{"formula": "B5N2P2Sb", "sg": "R3m", "xc": "DFT (r2SCAN)", "remark": "without LO-TO splitting", "top zone-centre optical mode [cm-1]": 1012}
{"formula": "Ti2Rh", "sg": "I4/mmm", "case": "(100) plane strained biaxially by -0.5%", "xc": "DFT (LDA)", "density of states within about 0.2 eV of the Fermi energy [states/eV per atom]": 0.510, "mean carrier speed at the Fermi energy [10⁵ m/s]": 3.900}
{"formula": "Be2CdPbSe4", "sg": "I-4", "xc": "hybrid DFT (HSE06)", "mass density [g/cm^3]": 5.693, "mean nearest-neighbour distance [angstrom]": 2.388, "lattice constant a [angstrom]": 6.042, "unit-cell parameter c [angstrom]": 10.44, "⟨d_NN⟩ (Pb site, 4-fold coordination) [angstrom]": 2.918}
{"formula": "SnMoS4", "sg": "Amm2", "xc": "DFT (LDA)", "density of states within about 0.2 eV of the Fermi energy [states/eV per atom]": 0.445}
{"formula": "Ba4SbAs", "sg": "Cmcm", "xc": "r2SCAN+SOC", "E_f [eV atom⁻¹]": -1.06}
{"formula": "LuIr", "sg": "P63/mmc", "case": "uniaxially strained by -1.2% along [0001]", "xc": "AM05", "volume per atom [Å^3/atom]": 21.2, "measured": "unstrained LuIr (Pm-3m): volume 18.50 Å³/atom (diffraction)"}
{"formula": "Pb3CdSn2Te6", "sg": "Amm2", "xc": "hybrid DFT (HSE06)", "E_f [eV atom⁻¹]": -0.38}
{"formula": "BSeCl", "sg": "Amm2", "case": "-1% uniaxial strain along [010]", "xc": "r2SCAN+D3(BJ)", "volume per atom [Å^3/atom]": 24.2}
{"formula": "Ta2Nb", "sg": "C2/m", "xc": "DFT (PBEsol)", "density of states within about 0.4 eV of the Fermi energy [states/eV per atom]": 1.350}
{"formula": "MgSc2Pd3", "sg": "P4/mmm", "case": "uniaxial ε_[110] = +3.6%, ε_⊥ = 0", "xc": "mBEEF", "calculated band-gap energy [eV]": 0.00}
{"formula": "ZrIrCu", "sg": "Cmcm", "xc": "SevenNet-0 (machine-learned potential)", "minimum optical phonon frequency ω_min at the Γ point (imaginary modes negative) [cm-1]": 48.97}
{"formula": "Cs2Pb2Br3Cl3", "sg": "Cm", "xc": "DFT (LDA)", "remark": "doubtful: it relaxed to a cell whose proportions differ from the given one's by over 8%", "average electron effective mass [m0]": 0.65}
{"formula": "MgTiN2", "sg": "R-3m", "case": "+3% (0001) biaxial strain, out-of-plane dimension fixed", "xc": "DFT (r2SCAN)", "strain energy E_s [meV atom⁻¹]": 30.45, "average in-plane normal stress (+ tensile, − compressive) [GPa]": 16.00}
{"formula": "zirconium(IV) sulfide", "sg": "Pbca", "xc": "GFN1-xTB (tight binding)", "calculated smallest direct gap [eV]": 0.835}
{"formula": "TaRhCu4", "sg": "F-43m", "xc": "PBEsol+DMFT", "highest long-lived on-site d-electron moment in the paramagnetic (PM) phase [μ_B]": 0.000, "largest instantaneous d-shell magnetic moment [μ_B]": 1.195, "quasiparticle mass renormalization": 1.025}
{"formula": "strontium superoxide", "sg": "P2/m", "xc": "DFT (PBEsol)", "E_f [eV atom⁻¹]": -1.03}
{"formula": "Hf4ZnSnC2", "sg": "P-6m2", "xc": "DFT (PBEsol)", "volume per atom [Å^3/atom]": 16.5}
{"formula": "MgZn4Se2Te3", "sg": "R3m", "xc": "DFT (PBEsol)", "E_f [eV atom⁻¹]": -0.59}
{"formula": "GeSn10C", "sg": "P3m1", "xc": "DFT (r2SCAN)", "calculated band-gap energy [eV]": 0.00}
{"formula": "FeIr4", "sg": "R-3m", "xc": "WC", "magnetization M [μB/atom]": 0.50}
{"formula": "V2MoP3", "sg": "R32", "xc": "DFT (LDA)", "E_f [eV atom⁻¹]": -0.89}
{"formula": "KNaIn2I2Br2", "sg": "P2/m", "xc": "PET-OMAD-S (machine-learned potential)", "remark": "doubtful: the cell and its end members may not have kept one structure", "enthalpy of mixing ΔH_mix from the P2/m end members KNaIn2I4 and KNaIn2Br4 [meV atom⁻¹]": 7.756}
{"formula": "CdZn3Se3Te", "sg": "P3m1", "case": "uniaxially strained by -0.75% along [11-20]", "xc": "DFT (r2SCAN)", "minimum optical phonon frequency ω_min at the Γ point (imaginary modes negative) [cm-1]": 27.24}
{"formula": "V5Ni", "sg": "Cmmm", "case": "on the lattice of V5Pt", "xc": "DFT (PBEsol)", "density of states within about 0.2 eV of the Fermi energy [states/eV per atom]": 1.212}